cubic Ba2ZrMoO6 (Fm-3m, cubic), -3.6% strain applied along the [111] axis by PBEsol → density of states within about 0.2 eV of the Fermi level 0.367 states/eV per atom, spin polarisation near the Fermi level 19.19 %, energy relative to the unstrained cell 12.71 meV/atom, uniaxial stress, positive in tension -8.009 GPa
orthorhombic NbTi3Si2Ge2 (Pmmm, orthorhombic), -2% strain applied along the [001] axis by LDA → density of states within about 0.2 eV of the Fermi level 0.590 states/eV per atom, energy relative to the unstrained cell 2.549 meV/atom, uniaxial stress, positive in tension -2.756 GPa
La2Sc2SnSi (I4mm), +1% biaxial strain in the (001) plane, other dimensions held by PBE → density of states within about 0.2 eV of the Fermi level 1.416 states/eV per atom, energy relative to the unstrained cell 2.399 meV/atom, mean in-plane stress, positive in tension 1.308 GPa
rhombohedral ordered Hf0.5Zr0.5C (R-3m, rhombohedral), +3% biaxial strain parallel to (0001), zero out-of-plane strain by r²SCAN → density of states within about 0.2 eV of the Fermi level 0.129 states/eV per atom
cubic Zn3As2 (Pn-3m, cubic) by PW91 (remark: doubtful) → density of states within about 0.2 eV of the Fermi level 0.159 states/eV per atom
tetragonal HfTaC2 (P4/mmm, tetragonal) by PBEsol → density of states within about 0.2 eV of the Fermi level 0.262 states/eV per atom, mean Fermi velocity 8.119 10⁵ m/s, shear modulus (Hill average) 225.5 GPa, Young's modulus (Hill average) 540.6 GPa, elastic constant C11 582.1 GPa, elastic constant C12 193.0 GPa [lab value: HfTaC2 (alloy, Fm-3m): Young's modulus 559.3 GPa]
WHfO4 (Cmmm) by PBEsol → density of states within about 0.2 eV of the Fermi level 0.754 states/eV per atom
orthorhombic GeTeSe4 (Cmmm, orthorhombic), under 1.5 GPa by MS2 → density of states within about 0.2 eV of the Fermi level 0.481 states/eV per atom